Computed values

Au₂ThRb₂S₄ (C2/m) by r2SCAN meta-GGA (remark: without LO-TO splitting) → maximum zone-center phonon frequency (no LO-TO splitting) 284 cm^-1
Heusler GaMnCo₂ (Fm3̄m), -0.8% axial strain in the [110] direction by HSE06 hybrid DFT (remark: doubtful; without LO-TO splitting) → maximum zone-center phonon frequency (no LO-TO splitting) 258 cm^-1; vs expt.: GaMnCo2 (Fm-3m): highest zone-centre phonon 260 cm⁻¹ (film, room-temperature infrared reflectance and transmittance)
MgCaO2 (Pmmn) by DFT (PBEsol) (remark: without LO-TO splitting) → maximum zone-center phonon frequency (no LO-TO splitting) 530 cm^-1
SnHgCuAuS₄ (I4̄) by PET-OMAD-S (machine-learned potential) (remark: without LO-TO splitting) → maximum zone-center phonon frequency (no LO-TO splitting) 314 cm^-1
Fe3PtNi2 (P3m1) by DFT (PBEsol) (remark: without LO-TO splitting) → maximum zone-center phonon frequency (no LO-TO splitting) 317 cm^-1
In3Al2AsSb4 (R3m), -2% biaxial strain in the (10-10) plane by DFT (PBEsol) (remark: without LO-TO splitting) → maximum zone-center phonon frequency (no LO-TO splitting) 356 cm^-1
VNb₂Ta₂N₅ (P3m1) by PET-OMAD-S (machine-learned potential) (remark: without LO-TO splitting) → maximum zone-center phonon frequency (no LO-TO splitting) 624 cm^-1
hexagonal FeInO₃, at 3 GPa by HSE06 hybrid DFT (remark: not the ground state; without LO-TO splitting) → maximum zone-center phonon frequency (no LO-TO splitting) 677 cm^-1
V₂MgI₆ (C2/m) by PET-OMat-S+D3(BJ) (machine-learned potential) (remark: without LO-TO splitting) → maximum zone-center phonon frequency (no LO-TO splitting) 248 cm^-1
ZnHg₂MgTe₄ (P3m1), +2.25% [112̄0]/[0001] shear strain by HSE06 hybrid DFT (remark: without LO-TO splitting) → maximum zone-center phonon frequency (no LO-TO splitting) 261 cm^-1
lithium hexafluoroarsenate (LiAsF₆) (Fm3̄m), in the unit cell of LiPF₆ by HSE06 hybrid DFT (remark: without LO-TO splitting) → maximum zone-center phonon frequency (no LO-TO splitting) 754 cm^-1; vs expt.: unstrained LiAsF6 (R-3): highest zone-centre phonon 712 cm⁻¹ (powder, infrared absorption)
gamma-MoC (P-6m2), +2% biaxial strain in the (0001) plane, other dimensions held by PET-OMAD-S (machine-learned potential) (remark: without LO-TO splitting) → maximum zone-center phonon frequency (no LO-TO splitting) 561 cm^-1
spinel zinc gallate, +1.5% axial strain in the [110] direction by HSE06 hybrid DFT (remark: without LO-TO splitting) → maximum zone-center phonon frequency (no LO-TO splitting) 710 cm^-1; vs expt.: unstrained ZnGa2O4 (Fd-3m): highest zone-centre phonon 706 cm⁻¹ (powder, Raman)
Pd₂Ta₅ (I4/mmm), under biaxial strain of +2.4% in the (001) plane, other dimensions fixed by EAM (force field) (remark: without LO-TO splitting) → maximum zone-center phonon frequency (no LO-TO splitting) 140 cm^-1
CuAg₂RbS₂ (I4/mmm), in the unit cell of RbNa₂CuS₂ by MACE-MPA-0 (machine-learned potential) (remark: without LO-TO splitting) → maximum zone-center phonon frequency (no LO-TO splitting) 360 cm^-1
CdHg2ZnTeS3 (Amm2) by r2SCAN meta-GGA (remark: without LO-TO splitting) → maximum zone-center phonon frequency (no LO-TO splitting) 286 cm^-1
CuAuBa₂ (R3m) by r2SCAN meta-GGA (remark: without LO-TO splitting) → maximum zone-center phonon frequency (no LO-TO splitting) 134 cm^-1
Zn₃Be₃S₅Se (P3m1), under biaxial strain of +2% in the (0001) plane, other dimensions fixed by DFT (PBEsol) (remark: without LO-TO splitting) → maximum zone-center phonon frequency (no LO-TO splitting) 608 cm^-1
NiV (P2₁/m) by r2SCAN meta-GGA (remark: without LO-TO splitting) → maximum zone-center phonon frequency (no LO-TO splitting) 305 cm^-1
PbCa₃F₈ (Pm3̄m) by DFT (PBEsol) (remark: without LO-TO splitting) → maximum zone-center phonon frequency (no LO-TO splitting) 390 cm^-1
SnInAgO₄ (I4̄) by r2SCAN meta-GGA (remark: without LO-TO splitting) → maximum zone-center phonon frequency (no LO-TO splitting) 719 cm^-1
Zn₂MgSrGe₂ (P3̄m1), biaxially strained by -0.8% in the (0001) plane by PET-MAD-S 1.6 (machine-learned potential) (remark: without LO-TO splitting) → maximum zone-center phonon frequency (no LO-TO splitting) 231 cm^-1
Nb₃Li₂NaO₆ (Cm) by PET-OMAD-S (machine-learned potential) (remark: without LO-TO splitting) → maximum zone-center phonon frequency (no LO-TO splitting) 618 cm^-1
CuAlS2 (C2) by PET-OMAD-S (machine-learned potential) (remark: without LO-TO splitting) → maximum zone-center phonon frequency (no LO-TO splitting) 462 cm^-1; vs expt.: CuAlS2 (I-42d): highest zone-centre phonon 446 cm⁻¹ (single crystal, 300 K, Raman scattering)